First-principles data

formula  symmetry  system  measured  method  remark  result
CrAu5  P2/m  -  -  PBEsol+SOC  not the ground state  magnetic moment 0.7 μ_B/atom
2H-WTe2  -  -  -  PBEsol on HSE06 bands with spin–orbit coupling  doubtful  spherically averaged electron mobility μn (300 K) 128.9 cm²/Vs; μn (⊥ c, T = 300 K) 137.8 cm²/Vs; μe along c at 300 K 111.1 cm²/Vs; hole mobility μh at 300 K (averaged over directions) 693.0 cm²/Vs; 300 K ab-plane hole mobility μh 948.0 cm²/Vs
CaLaPt4  Immm  -  -  optB88-vdW  doubtful: it includes the strain energy of another functional's geometry  heat of formation -1.0 eV per atom
rhombohedral LaAlO3  -  [1-100]–[11-20] shear strain: +0.75%  -  r²SCAN  doubtful: the cell may not be fully relaxed  lowest optical-branch frequency at the BZ center (negative for an imaginary mode) 27.81 cm⁻¹
cubic AuCaBi  -  -  a = 6.851 Å (diffraction)  r²SCAN  -  calculated density 8.988 g cm⁻³; avg. NN distance rNN 2.991 angstrom; a 6.908 angstrom; Ca-site bond length averaged over the 4 nearest neighbours 2.991 angstrom
Pt2P3N  P2_1  ε_[010] = -1.5%, uniaxial  -  GGA-PBEsol  without LO-TO splitting  highest-frequency Γ mode without LO–TO splitting 694 cm⁻¹
Ga4N2PAs  P3m1  -  -  r²SCAN-L  -  electronic DOS in a window of about ±0.2 eV centered on the Fermi energy 0.068 states/eV per atom
Ba2SrCu3O6  C2/m  +2.4% (100) biaxial strain, out-of-plane dimension fixed  -  PET-OMAD-S (machine-learned potential)  -  lowest optical-branch frequency at the BZ center (negative for an imaginary mode) 84.41 cm⁻¹
K2MoCl4Br2  I4/mmm  -  -  HSE  -  magnetic moment 0.2 μ_B/atom
NiGaSn  F-43m  -  -  DFT-LDA  -  electronic DOS in a window of about ±0.2 eV centered on the Fermi energy 0.337 states/eV per atom; Fermi-surface average of vF 9.618 10⁵ m/s
MgMn3SeTe3  C2  -  -  r²SCAN  -  maximum spin magnetic moment on a single atom 4.476 μB
LaY2Rh3C6  C2  -  -  GGA-PBEsol  doubtful: it relaxed to a cell whose proportions differ from the given one's by over 8%  heat of formation -0.4 eV per atom
ordered TaMoSe2.5Te1.5  P3m1  -  -  rVV10  -  average volume per atom 24 Å3/atom
ordered AlP0.5As0.25Sb0.25  Pmm2  1 GPa  -  GGA-PBEsol  -  average volume per atom 23 Å3/atom
LuCoZn  Imma  -  -  HSE  without LO-TO splitting  highest-frequency Γ mode without LO–TO splitting 274 cm⁻¹
InSnSb  P3m1  constrained to the AuSnSb lattice  -  DFT-LDA  -  electronic DOS in a window of about ±0.2 eV centered on the Fermi energy 0.400 states/eV per atom
H2HgNCl  Pmma  ε_[010] = +0.5%, uniaxial  -  GW (G0W0@HSE06)  -  calculated minimum direct band gap 5.261 eV
B4N2PAs  R3m  ε_[11-20] = +1.6%, uniaxial  -  r²SCAN  -  lattice parameter c 28.98 angstrom; calculated density 3.944 g cm⁻³; avg. NN distance rNN 1.704 angstrom; d_min(As–first shell) 1.905 angstrom; longest As bond length in the first coordination shell 2.053 angstrom; ⟨ε⊥⟩ -0.332 %
MgAuZn2  P4/mmm  -  -  LDA+SOC  -  average volume per atom 15 Å3/atom
ordered Zn0.5Hg0.5Te  P3m1  +1.5% equibiaxial strain in (11-20)  -  SevenNet-l3i5 (machine-learned potential)  -  average volume per atom 34 Å3/atom
Ta5Zr  Cmmm  -  -  HSE  -  average volume per atom 19 Å3/atom
SrYAgSe3  Cmcm  -  -  BEEF-vdW  -  average volume per atom 27 Å3/atom
CsHF  C2/m  under uniaxial strain of +1.5% in the [100] direction, other dimensions fixed  -  GGA-PBEsol  -  strain energy 0.615 meV per atom; axial stress under uniaxial loading (tensile positive) 0.554 GPa
Ca2LaNbO6  R3  -  -  AM05  -  mean high-frequency relative permittivity 4.522; orientationally averaged refractive index in the long-wavelength limit 2.127; double refraction (ne − no) -0.056